First-principles data

In the lab, TiSi2 (Fddd) shows a formation enthalpy of -160 kJ/mol (mass spectrometry). r²SCAN predicts that C49 TiSi2 has a formation energy of -0.5 eV atom⁻¹.